DFT results

LaAu2AgGa2 (P-3m1) by PBEsol -> lattice constant a 4.464 Å, lattice constant c 6.959 Å, density 10.79 g/cm³, mean distance to the nearest neighbour 2.748 Å
ScInS3 (Cmc2_1) by r2SCAN+D3(BJ) -> lattice constant a 3.869 Å, lattice constant b 18.99 Å, lattice constant c 6.326 Å, density 3.659 g/cm³, mean distance to the nearest neighbour 2.470 Å
La2Y3PdPt (P-1), -0.75% biaxial strain in the (001) plane by r2SCAN -> lattice constant a 6.600 Å, lattice constant b 7.483 Å, lattice constant c 8.831 Å, density 7.087 g/cm³, mean distance to the nearest neighbour 2.915 Å, shortest distance from Y to its first shell of neighbours 2.839 Å
ZnInGaSe3Te (P1), -1.2% uniaxial strain along [100] by HSE06 -> lattice constant a 5.818 Å, lattice constant b 5.902 Å, lattice constant c 6.917 Å, density 5.242 g/cm³, mean distance to the nearest neighbour 2.488 Å, shortest distance from Se to its first shell of neighbours 2.425 Å
CsErCdTe3 (Cmcm), +1.5% uniaxial strain along [001] by PBEsol -> lattice constant a 4.389 Å, lattice constant b 16.89 Å, lattice constant c 11.75 Å, density 6.063 g/cm³, mean distance to the nearest neighbour 3.011 Å, shortest distance from Cd to its first shell of neighbours 2.782 Å [experiment: CsErCdTe3 (Cmcm): a = 4.463, b = 16.812, c = 11.706 Å (293 K, diffraction, on the paper's own axes); unstrained CsErCdTe3 (orthorhombic, Cmcm): density = 6.016 g/cm³ (X-ray density)]
Cs4Mg2SnSi (Amm2) by r2SCAN -> lattice constant a 6.819 Å, lattice constant b 11.99 Å, lattice constant c 8.855 Å, density 3.336 g/cm³, mean distance to the nearest neighbour 3.309 Å
NpAsS (P4/nmm), +1.5% biaxial strain in the (001) plane by PBEsol -> lattice constant a 3.854 Å, lattice constant c 7.888 Å, density 9.752 g/cm³, mean distance to the nearest neighbour 2.725 Å, shortest distance from S to its first shell of neighbours 2.724 Å, longest distance from S to its first shell of neighbours 2.774 Å [experiment: unstrained NpAsS (ZrSiS type, P4/nmm): a = 3.883, c = 8.344 Å]
Pb4GaNbO8 (Cmmm), at 2 GPa by HSE06 -> lattice constant a 5.532 Å, lattice constant b 12.87 Å, lattice constant c 5.532 Å, density 9.443 g/cm³, mean distance to the nearest neighbour 2.120 Å, mean distance from the Nb site to its 6 nearest neighbours 1.970 Å
MnGa2 (P4/mmm) by r2SCAN -> lattice constant a 4.318 Å, lattice constant c 2.623 Å, density 6.601 g/cm³, mean distance to the nearest neighbour 2.526 Å
Ge13Si3 (R3m) by r2SCAN -> lattice constant a 3.978 Å, lattice constant c 77.96 Å, density 4.796 g/cm³, mean distance to the nearest neighbour 2.427 Å
AgGaS2 (R-3m) by HSE06 -> lattice constant a 3.605 Å, lattice constant c 21.95 Å, density 4.874 g/cm³, mean distance to the nearest neighbour 2.384 Å, shortest distance from S to its first shell of neighbours 2.361 Å, longest distance from S to its first shell of neighbours 2.452 Å [experiment: AgGaS2 (chalcopyrite, I-42d): density = 4.72 g/cm³ (X-ray)]
B5N2PAs2 (R3m) by r2SCAN -> lattice constant a 3.077 Å, lattice constant c 37.27 Å, density 4.285 g/cm³, mean distance to the nearest neighbour 1.771 Å
LuIrAl (P-62m) by r2SCAN -> lattice constant a 6.926 Å, lattice constant c 3.950 Å, density 11.97 g/cm³, mean distance to the nearest neighbour 2.701 Å, shortest distance from Ir to its first shell of neighbours 2.598 Å, longest distance from Ir to its first shell of neighbours 2.875 Å
Cd3HgSe4 (Pm), -3.6% biaxial strain in the (100) plane by r2SCAN -> lattice constant a 7.337 Å, lattice constant b 4.198 Å, lattice constant c 7.260 Å, density 6.339 g/cm³, mean distance to the nearest neighbour 2.626 Å, shortest distance from Se to its first shell of neighbours 2.623 Å
TaNbC2 (P-3m1), at 4 GPa by r2SCAN -> lattice constant a 3.677 Å, lattice constant c 8.826 Å, density 9.571 g/cm³, mean distance to the nearest neighbour 2.123 Å, shortest distance from C to its first shell of neighbours 2.123 Å, longest distance from C to its first shell of neighbours 2.221 Å
WO3 (P-42_1m), +1% biaxial strain in the (110) plane by HSE06 -> lattice constant a 7.565 Å, lattice constant c 3.929 Å, density 6.850 g/cm³, mean distance to the nearest neighbour 1.783 Å, shortest distance from O to its first shell of neighbours 1.754 Å, longest distance from O to its first shell of neighbours 2.011 Å [experiment: unstrained WO3 (P21/c): density = 7.27 g/cm³]
In5N2Sb3 (Imm2) by r2SCAN -> lattice constant a 3.418 Å, lattice constant b 24.51 Å, lattice constant c 5.633 Å, density 6.809 g/cm³, mean distance to the nearest neighbour 2.486 Å, shortest distance from In to its first shell of neighbours 2.131 Å
Nb2SbO7F (Cmmm), +1.5% biaxial strain in the (001) plane by HSE06 -> lattice constant a 6.519 Å, lattice constant b 10.86 Å, lattice constant c 3.793 Å, density 5.426 g/cm³, mean distance to the nearest neighbour 1.968 Å, shortest distance from F to its first shell of neighbours 2.139 Å
V3Cr3Sb2 (R32), at 10 GPa by r2SCAN -> lattice constant a 6.714 Å, lattice constant c 8.238 Å, density 8.556 g/cm³, mean distance to the nearest neighbour 2.440 Å, shortest distance from Sb to its first shell of neighbours 2.636 Å, longest distance from Sb to its first shell of neighbours 2.678 Å
BaF2 (P63/mmc), at 4 GPa by r2SCAN -> lattice constant a 4.356 Å, lattice constant c 5.775 Å, density 6.135 g/cm³, mean distance to the nearest neighbour 2.639 Å, shortest distance from Ba to its first shell of neighbours 2.515 Å, longest distance from Ba to its first shell of neighbours 2.515 Å [experiment: BaF2 (fluorite type, Fm-3m) at ambient pressure: density = 4.894 g/cm³ (X-ray density)]
β-quartz SiO2, +1.6% uniaxial strain along [0001] by r2SCAN -> lattice constant a 5.029 Å, lattice constant c 5.633 Å, density 2.426 g/cm³, mean distance to the nearest neighbour 1.610 Å, shortest distance from O to its first shell of neighbours 1.610 Å, longest distance from O to its first shell of neighbours 1.610 Å [experiment: unstrained SiO2 (high-quartz, P6222): a = 5.038, c = 5.46 Å; unstrained SiO2 (β-quartz, P6222): density = 2.53 g/cm³ (high-temperature form)]
Zn4Si3GeO12 (P-1), at 10 GPa by HSE06 -> lattice constant a 4.803 Å, lattice constant b 4.904 Å, lattice constant c 6.978 Å, density 6.168 g/cm³, mean distance to the nearest neighbour 1.816 Å, shortest distance from O to its first shell of neighbours 1.744 Å
ZrSi2 (P6_222) by r2SCAN -> lattice constant a 5.006 Å, lattice constant c 6.895 Å, density 4.907 g/cm³, mean distance to the nearest neighbour 2.693 Å [experiment: ZrSi2 (orthorhombic, Cmcm): density = 4.88 g/cm³ (theoretical density)]
GeSi13 (Cm), at 1 GPa by r2SCAN -> lattice constant a 16.75 Å, lattice constant b 3.845 Å, lattice constant c 9.412 Å, density 2.587 g/cm³, mean distance to the nearest neighbour 2.348 Å, shortest distance from Si to its first shell of neighbours 2.342 Å